| Crystal | Space group | Case | experiment | Functional | Remark | Result |
|---|---|---|---|---|---|---|
| CoNi3GeSi3 | #146 | - | - | PBEsol | without LO-TO splitting | maximum zone-center phonon frequency (no LO-TO splitting) 384 cm-1 |
| RbNbS3 | #38 | - | - | TASK | - | theoretical bandgap 0.47 eV |
| BaSrScNbO6 | #146 | - | - | PBEsol | - | ΔHf -3.25 eV/atom |
| Cd2HgS2Se | Imm2 | - | - | r2SCAN | - | density 5.872 g cm⁻³; average nearest-neighbor distance 2.571 Å; lattice parameter along the a axis 4.235 Å; unit cell dimension b 12.70 Å; cell parameter along the c axis 5.980 Å; mean Hg-site bond distance (CN = 4) 2.620 Å |
| C18H14O2Se2 | #2 | biaxially strained by +1.5% in the (010) plane, cell otherwise fixed | - | DD-r2SCANH | doubtful: the k-mesh, or the interpolation on it, may be too coarse | theoretical bandgap 1.38 eV |
| TiTeSe | P-3m1 | - | - | r2SCAN+rVV10 | - | ΔHf -1.07 eV/atom |
| In2Al3N5 | C2/m | -1% biaxial strain in the (001) plane | - | PET-MAD-S 1.6+D3(BJ) (machine-learned potential) | - | elastic strain energy 2.605 meV/atom; mean biaxial stress (tension positive) -4.301 GPa |
| AlGa3P2As2 | #8 | - | - | r2SCAN | - | shortest Al nearest-neighbour distance 2.389 Å; largest Al–ligand distance in the first coordination shell 2.453 Å |
| C20H17ClN2O4 | #1 | under 1.5 GPa pressure | - | DD-PBE0 | - | theoretical bandgap 5.18 eV |
| CdHgO2 | #122 | - | CdHgO2 (C2/m): volume 15.04 Å³/atom (diffraction) | PBEsol | - | average volume per atom 16.9 Å3/atom |
| Ta9Ir | #12 | - | - | PET-OMat-S (machine-learned potential) | - | average volume per atom 17.8 Å3/atom |
| CoIrSi | #194 | - | - | r2SCAN | - | average volume per atom 11.9 Å3/atom |
| Ba2Al2O5 | #123 | - | - | HSE06 | - | average volume per atom 13.2 Å3/atom |
| Hf3ZrPd4Ge4 | #8 | +0.5% uniaxial strain parallel to [100] | - | PBEsol | - | average volume per atom 17.1 Å3/atom |
| Ga2SeS | #11 | - | - | rev-vdW-DF2 | - | effective mass of electrons 0.14 m_0 |
| AlB2-type WB2 | #191 | - | - | HSE06 | - | electronic DOS in a window of about ±0.2 eV centered on the Fermi energy 0.386 states/eV per atom; mean carrier speed at the Fermi energy 8.547 10⁵ m/s; arithmetic mean of the Voigt and Reuss shear moduli 174.3 GPa; isotropic Young's modulus in the Voigt–Reuss–Hill (VRH) scheme 447.9 GPa; single-crystal elastic constant C11 679.7 GPa; single-crystal elastic constant C12 145.1 GPa |
| Co6CuAg | #25 | - | - | r2SCAN+rVV10 | - | theoretical bandgap 0.00 eV |
| Sc6Zn5Si | #65 | - | - | PET-MAD-S 1.6 (machine-learned potential) | - | arithmetic mean of the Voigt and Reuss shear moduli 43.40 GPa; isotropic Young's modulus in the Voigt–Reuss–Hill (VRH) scheme 109.7 GPa; Poisson's ratio νH in the Hill approximation 0.264; polycrystalline longitudinal sound velocity 5.356 km/s; transverse elastic wave velocity in the polycrystal 3.032 km/s; elastic Debye temperature θD 380.9 K |
| Mg3Hg4Se7 | #160 | R3m atomic arrangement with 14% mixed pairs | - | HSE06 | - | ΔHf -0.78 eV/atom |
| CrTe2 | #58 | biaxially strained by +0.5% in the (001) plane | - | HSE06 | not the ground state | largest single-site spin moment (m_max) 3.070 μB |
| Pb4Se3Te | #47 | - | - | vdW-DF3-opt1 | doubtful: it includes the strain energy of another functional's geometry | ΔE vs. Imm2 order -4.314 meV/atom |
| K2CaMnV2O8 | #164 | - | - | PBEsol | - | ΔHf -2.35 eV/atom |
| tetragonal LaVO4 | - | - | - | vdW-DF-cx | doubtful | directionally averaged hole effective mass (harmonic mean) 1.516 m_0 |
| Al2PAs | #1 | - | - | DD-RSH-CAM | - | theoretical bandgap 2.10 eV |
| Cu2HgSnSe2S2 | #42 | biaxially strained by +1.6% in the (001) plane | - | PBEsol | - | elastic strain energy 2.174 meV/atom; mean biaxial stress (tension positive) 1.008 GPa |
| MoP2 | #12 | -2.4% uniaxial strain parallel to [001] | - | r2SCAN | - | electronic DOS in a window of about ±0.2 eV centered on the Fermi energy 0.268 states/eV per atom; elastic strain energy 8.508 meV/atom; uniaxial stress (+ tensile, − compressive) -7.376 GPa |
| OsRuRh8 | #10 | biaxially strained by -3% in the (100) plane, cell otherwise fixed | - | LDA | - | theoretical bandgap 0.00 eV |
| Fe2Al3 | P-3m1 | on the lattice of Fe2Ga3 | - | LDA | - | electronic DOS in a window of about ±0.2 eV centered on the Fermi energy 1.171 states/eV per atom; spin polarisation near the Fermi level -41.31 %; largest single-site spin moment (m_max) 1.225 μB |
| Ni3PtAg5 | #44 | non-spin-polarized | - | optB86b-vdW | doubtful: it includes the strain energy of another functional's geometry | total energy minus that of the run with ferromagnetic starting moments 3.42 meV per Ni atom |
| Co4AgNi | #187 | - | - | LDA | - | total magnetic moment per atom 1.24 μ_B/atom |
| SnGeSe3 | P-31m | - | - | TASK | - | reflectance at 589 nm 30.42 %; n(589 nm) 3.275; extinction coefficient at 589 nm 0.741; n(193 nm) 1.934; extinction coefficient at 193 nm 2.361 |
| PtCo2GeSi2 | #38 | - | - | LDA | - | electronic DOS in a window of about ±0.2 eV centered on the Fermi energy 0.535 states/eV per atom |